DFT results

* Hf4Ga2BC (R3m), periodic 1/1 multilayer: r2SCAN+SOC average DOS within approximately ±0.4 eV of the Fermi level 0.508 states/eV per atom
* Ba4GeP (P4/mmm): PBEsol formation energy -0.68 eV/atom
* YScN2 (P4/mmm), periodic 1/1 multilayer: HSE06 formation energy -1.92 eV/atom
* chalcopyrite AgGaS2 (I-42d): PBEsol average volume per atom 21.2 Å3/atom [experimental value: volume 21.30 Å³/atom (diffraction)]
* Pd6CuAuIn2 (C2), periodic 1/1 multilayer: PBEsol formation energy -0.35 eV/atom
* Ti2Zn3Rh3 (R-3m), periodic 2/2 multilayer: r²SCAN average DOS within approximately ±0.4 eV of the Fermi level 0.582 states/eV per atom
* Mn2FeIr2CoAlGa (Pmm2), periodic 1/1 multilayer: PET-OMat-S (machine-learned potential) G_H 86.94 GPa, modulus of elasticity (Hill average) 225.6 GPa, ω_max(Γ) of the simulation cell 342.1 cm⁻¹, Hill-averaged Poisson ratio 0.298, polycrystalline longitudinal sound velocity 5.142 km/s, polycrystalline transverse sound velocity 2.760 km/s
* SrPbH2O2ClBr (P3m1), periodic 2/2 multilayer: HSE06+BSE median of the optical transition energies 6.658 eV
* ordered Sr0.5Ca0.5O (R-3m), periodic 1/1 multilayer: PBEsol conduction-band effective mass 0.52 mₑ
* AgInSTe (R3m): PBEsol average DOS within approximately ±0.4 eV of the Fermi level 0.342 states/eV per atom
* MnNiN (P2_12_12), periodic 2/2 multilayer: PBEsol average distance d_avg from Ni to the 3 nearest atoms 1.930 Å
* Ta4MnP (P4/mcc): optB86b-vdW (remark: doubtful: it includes the strain energy of another functional's geometry) formation energy -0.36 eV/atom